DFT results

cubic Zr₃Ga in Pm3̄m / MVS / density of states within about 0.2 eV of the Fermi energy: 0.710 states/eV per atom / average vF: 3.543 10⁵ m/s
orthorhombic IrSn₄ in Ccce, -2% uniaxial strain along [001] / DFT (r2SCAN) / longest Ir bond length in the first coordination shell: 2.766 angstrom / ⟨ε⊥⟩: 0.579 %
cubic NbCoCu₄ in F4̄3m, +3% biaxial strain in the (001) plane / DFT (PBEsol) / average volume per atom: 12.5 Å3/atom
monoclinic In₃Ga₂AlP₆ in Pm, +2.25% shear strain between [010] and [100] / rSCAN / me*: 0.13 m₀
FeNiAl2 in P4/mmm / PBEsol+SOC / density of states within about 0.2 eV of the Fermi energy: 0.563 states/eV per atom
CdTe in R3m / r2SCAN+D4 / average volume per atom: 34.8 Å3/atom [experiment: CdTe (F-43m): volume 34.01 Å³/atom (diffraction)]
rhombohedral NaLuTe₂ in R3̄m / TASK / directionally averaged hole effective mass (harmonic mean): 0.378 m₀
tetragonal CaCrO₂ in P4/mmm / DFT (PBEsol) (remark: not the ground state) / optical reflectivity at a wavelength of 589 nm: 25.00 % / RI at 589 nm: 1.340 / extinction coefficient at 589 nm: 1.293 / RI at 193 nm: 1.972 / extinction coefficient at 193 nm: 1.007
tetragonal Al₂GeS in I4̄2d, at 4 GPa / TASK / onset of the high-absorption region (α ≥ 10/μm): 3.162 eV / optical reflectivity at a wavelength of 589 nm: 24.81 % / RI at 589 nm: 2.985 / extinction coefficient at 589 nm: 0.000 / RI at 193 nm: 1.980 / extinction coefficient at 193 nm: 2.276
tetragonal Ti₅Pt₄Au in P4/mmm / EAM (force field) / second-order elastic constant C44: 48.93 GPa / Poisson's ratio (Voigt–Reuss–Hill average): 0.399 / isotropic aggregate VP: 3.920 km/s / polycrystalline shear wave velocity: 1.610 km/s / ΘD (elastic): 213.1 K
tetragonal CoNi₂Cu₂Al₅ in P4mm / hybrid DFT (HSE06) / magnetization M: 0.12 μ_B/atom
orthorhombic Co₂Ni₂Cu₃ in Imm2 / DFT (r2SCAN) / magnetization M: 0.69 μ_B/atom
AgFe2SbTe4 in I-42m / DFT (LDA) (remark: not the ground state; doubtful: it includes the strain energy of another functional's geometry) / formation energy: 0.40 eV atom⁻¹
Cd4SSe2Te in I-42m / DFT (r2SCAN) / lowest zone-center optical phonon frequency (negative if imaginary): 41.45 1/cm
CuAlS2 in P42/m / PBE0-1/3 / calculated bandgap energy: 5.44 eV [experiment: CuAlS2 (I-42d): band gap 3.6 eV (direct)]
PbSn2ZnTe4 in P4mm, at 2 GPa / hybrid DFT (HSE06) / calculated bandgap energy: 0.00 eV
orthorhombic Au₂GaSn₂ in Cmc2₁, -2.4% uniaxial strain along [010] / hybrid DFT (HSE06) / calculated bandgap energy: 0.00 eV
trigonal Sb₂Ga₂NAs₃ in P3m1 / DFT (LDA) / density of states within about 0.2 eV of the Fermi energy: 0.208 states/eV per atom
tetragonal RbCuC₂ in P4₂/mmc / WC / me*: 0.45 m₀
orthorhombic Rh₂NiCuAl₄ in Amm2 / DFT (r2SCAN) / formation energy: -0.79 eV atom⁻¹
monoclinic BaSrBi₄O₁₂ in C2/m, +1.6% biaxial strain in the (001) plane / DFT (r2SCAN) (remark: doubtful) / directionally averaged hole effective mass (harmonic mean): 4.291 m₀
monoclinic Y₂ZnSnO₆ in C2/m / r2SCANh / calculated bandgap energy: 4.13 eV
orthorhombic LuAl₂GaN₄ in Cmmm / DFT (PBEsol) / directionally averaged hole effective mass (harmonic mean): 0.583 m₀ / Hill-averaged shear modulus GH: 134.1 GPa / Hill Young's modulus EH: 335.6 GPa / Poisson's ratio (Voigt–Reuss–Hill average): 0.251 / isotropic aggregate VP: 7.387 km/s
monoclinic Sr₂MnWO₆ in P2₁/c, +2.4% biaxial strain in the (100) plane / DFT (PBEsol) (remark: not the ground state; doubtful: the gap is so narrow that the bands may be inverted) / me*: 0.75 m₀
trigonal Hg₃Be₅S₇Se in P3m1 / PET-MAD-S 1.6 (machine-learned potential) / average volume per atom: 18.6 Å3/atom
Cd4SnS3Se2 in I4/mmm, at 1 GPa / DFT (PBEsol) / average volume per atom: 21.3 Å3/atom
triclinic MgZn₃Hg₂S₆ in P1 / DFT (r2SCAN) / average volume per atom: 22.0 Å3/atom
LaCoO3 in Imma, at 3 GPa / DFT (PBEsol) / density of states within about 0.2 eV of the Fermi energy: 0.737 states/eV per atom / spin polarization near EF: -60.52 % / maximum site-projected spin moment: 0.935 μB
monoclinic ScRhCoSi₂ in C2 / SevenNet-0 (machine-learned potential) / average volume per atom: 14.8 Å3/atom
orthorhombic Al₈N₇As in Fmm2 / PET-OMAD-S+D3(BJ) (machine-learned potential) / bulk modulus B0: 174 GPa
tetragonal HfCrIr₆ in P4/mmm / DFT (LDA) / second-order elastic constant C13: 253.2 GPa / second-order elastic constant C33: 547.3 GPa / second-order elastic constant C44: 267.8 GPa / maximum site-projected spin moment: 0.444 μB / μ_orb of the most magnetic element: 0.009 μB / Poisson's ratio (Voigt–Reuss–Hill average): 0.250
monoclinic CoPt₂Ge₄ in C2/m / DFT (r2SCAN) / density of states within about 0.2 eV of the Fermi energy: 0.317 states/eV per atom